Simulation summary

| crystal | space group | theory | remark | highest-frequency Γ mode without LO–TO splitting [cm^-1] | observed |
|---|---|---|---|---|---|
| CsCl-type CsI | #221 | BEEF-vdW | without LO-TO splitting | 48 | highest zone-centre phonon = 63.7 cm⁻¹ (give or take 1.7) |
| ZrS₃ | #11 | PBE0 | without LO-TO splitting | 561 | highest zone-centre phonon = 527 cm⁻¹ (monoclinic ZrS3 type, Raman spectroscopy) |